* CuHg3S4 [Pmm2], (010) in-plane biaxial strain of +1%: PET-OMAD-S (machine-learned potential) V/N 23 Å3/atom
* HfSnSSe3 [P3m1], ε_biax = +3% in the (0001) plane, all other strains zero: HSE06@PBE computed smallest valence-to-conduction band gap at the same k-point 1.794 eV
* TiSiO4 [Cmmm]: DFT (LDA) ΔEf -3.2 eV/atom
* Co2AgPd [P-6m2], under uniaxial strain of +1.6% in the [1-100] direction, other dimensions fixed: MACE-MPA-0 (machine-learned potential) E(ε) − E(0) 2.735 meV atom⁻¹, uniaxial stress (tension positive) 3.800 GPa
* SiO2 [Ima2]: DFT-PBEsol a 9.871 angstrom, lattice parameter b 8.608 angstrom, c-axis length 5.141 angstrom, density ρ 1.827 g/cc, average nearest-neighbor distance 1.616 angstrom [experiment: SiO2 (α-tridymite): density 2.26 g/cm³]
* InAl2P3 [P3m1]: PET-OMAD-S (machine-learned potential) bulk modulus B 76 GPa
* CrFeB2 [Pmc21]: RPBE (remark: doubtful) V/N 8 Å3/atom
* Mo2Se3Te [P3m1]: LDA (VWN) me* 0.51 m_0
* Y2ZrO5 [Pnma], ε_[001] = +1%, uniaxial: DFT-PBEsol me* 0.56 m_0
* SrAl2HfO6 [R32]: DFT (LDA) (remark: doubtful) harmonic mean of the directional hole effective masses 1.957 m_0
* Fe3Rh2Co3Ga2 [P4mm]: DFT-PBE total magnetic moment per atom 1.4 Bohr magnetons per atom
* InB4N5 [R3m]: DFT-r2SCAN DOS within ~0.2 eV of EF 0.161 states/eV per atom
* ordered MoS0.75Te1.25 [Pm]: DFT-r2SCAN (remark: doubtful: it includes the strain energy of another functional's geometry) ΔEf -0.5 eV/atom
* NaCl-type YSb, pressurized to 3 GPa: PW91 V/N 29 Å3/atom [experiment: YSb (Fm-3m) at ambient pressure: volume 29.28 Å³/atom (diffraction)]
* ordered HgS0.5Se0.5 [R-3m]: DFT-r2SCAN minimum optical phonon frequency ω_min at the Γ point (imaginary modes negative) -123.2 1/cm
* Pd3Au3In2 [R-3m]: rev-vdW-DF2 (remark: doubtful: it includes the strain energy of another functional's geometry) ΔEf -0.3 eV/atom
* NiBr2 [P-3m1], pressurized to 3 GPa: rVV10 total magnetic moment per atom 0.7 Bohr magnetons per atom
* SbP5As6 [Cm]: DFT-r2SCAN DOS within ~0.4 eV of EF 0.132 states/eV per atom
* Ag2I3 [R-3c]: PET-MAD-S 1.6 (machine-learned potential) V/N 32 Å3/atom
* HfTa2O6 [P-3m1]: MACE-MPA-0 (machine-learned potential) (remark: doubtful: it relaxed to a cell whose proportions differ from the given one's by over 8%) minimum optical phonon frequency ω_min at the Γ point (imaginary modes negative) 61.13 1/cm
* ordered Bi2S1.5Te1.5 [Cm], (100) in-plane biaxial strain of +2.4%: PBE+D3(BJ) a 18.88 angstrom, lattice parameter b 4.295 angstrom, c-axis length 7.422 angstrom, density ρ 7.322 g/cc, average nearest-neighbor distance 2.938 angstrom, min. Bi–1NN distance 2.769 angstrom
* WMo6C7 [P-6m2], (11-20) in-plane biaxial strain of +1.6%: MACE-MPA-0 (machine-learned potential) E(ε) − E(0) 11.88 meV atom⁻¹, avg. in-plane stress (+ = tension) 11.51 GPa
* ordered MoSe0.25Te1.75 [Pm]: DFT (LDA) computed band-gap energy 0.6 eV
* ilmenite MgSnO3: SevenNet-0+D3(BJ) (machine-learned potential) V/N 11 Å3/atom